{"formula": "beta-NaS", "sg": "P63/mmc", "case": "+1% biaxial strain in the (0001) plane, other dimensions held", "xc": "DFT-PBEsol", "remark": "doubtful", "direction-averaged optical dielectric constant": 4.278, "static refractive index n(0) averaged over directions": 2.068}
{"formula": "NaAgO", "sg": "I4/mmm, no. 139", "case": "input structure in space group I4/mmm", "xc": "PBE0@PBE", "theoretical direct band gap [eV]": 3.312}
{"formula": "hexagonal close-packed Tl", "xc": "DFT-PBE", "volume per atom [Å3/atom]": 31.1, "lab value": "volume 28.04 Å³/atom (5 K, diffraction)"}
{"formula": "CsNaF2", "sg": "R-3m, no. 166", "case": "biaxially strained by +0.5% in the (0001) plane", "xc": "DFT-PBE", "volume per atom [Å3/atom]": 20.2}
{"formula": "Sc2In2AlGaN6", "sg": "Pm, no. 6", "case": "biaxially strained by +0.5% in the (010) plane", "xc": "DFT-PBE", "cell length a [Å]": 5.565, "b-axis lattice constant [Å]": 3.170, "unit cell dimension c [Å]": 7.713, "calculated density [g cm⁻³]": 6.106, "mean NN distance [Å]": 2.186, "smallest first-neighbour distance of scandium [Å]": 2.189}
{"formula": "BaAl2Te4", "sg": "I422, no. 97", "xc": "PET-OMat-S (machine-learned potential)", "C44 [GPa]": 14.57, "Hill-averaged Poisson ratio": 0.248, "polycrystalline longitudinal elastic wave velocity vl [km/s]": 2.862, "transverse wave speed cT in a polycrystalline solid [km/s]": 1.657, "elastic Debye temperature θD [K]": 164.8}
{"formula": "Hf3ZrO8", "sg": "P-42m, no. 111", "case": "ε_[001] = -2%, uniaxial", "xc": "DFT-PBEsol", "theoretical Eg [eV]": 4.15}
{"formula": "MoSSe", "sg": "Imm2, no. 44", "xc": "PBE+D3(BJ)", "formation energy per atom [eV per atom]": -0.84}